According to r2SCAN meta-GGA, AlSi2NbO8 [I-4m2, #119] has a mass density of 4.342 g/cm³, a ⟨dNN⟩ of 1.678 Å, a lattice parameter a of 6.236 Å, a length of lattice vector c of 5.980 Å and a ⟨dNN⟩ (Al site, 8-fold coordination) of 2.107 Å.
According to r2SCAN meta-GGA, In2PAs [P3m1] (+1% biaxial strain in the (0001) plane) has a lowest zone-center optical phonon frequency (negative if imaginary) of 30.93 1/cm.
According to CHGNet 0.3.0 (machine-learned potential), δ′-dititanium nitride [I41/amd, #141] (under 5 GPa) has a volume per atom of 12.1 Å3/atom. Experiment gives Ti2N (I41/amd) at ambient pressure a volume of 12.58 Å³/atom (diffraction).
At the DFT (PBEsol) level, GdAuSb2 [P4/nmm, #129] shows a mass density of 10.56 g/cm³, a ⟨dNN⟩ of 2.985 Å, a lattice parameter a of 4.363 Å, a length of lattice vector c of 9.877 Å and a ⟨dNN⟩ (Gd site, 12-fold coordination) of 3.248 Å.
At the WC level, BaCd2P2 [P-3m1, #164] shows an average electron effective mass of 0.06 m0.
At the PET-OMAD-S+D3(BJ) (machine-learned potential) level, ScInN2 [R-3m] (+3% biaxial strain in the (10-10) plane) shows a lowest zone-center optical phonon frequency (negative if imaginary) of 112.2 1/cm.
At the DFT (PBEsol) level, ZrAgTeSe [R3m, #160] (under 8 GPa) shows a volume per atom of 20.8 Å3/atom.
According to DFT-LDA, Co2PtRh [Cmmm] has a net spin moment of 1.06 Bohr magnetons per atom.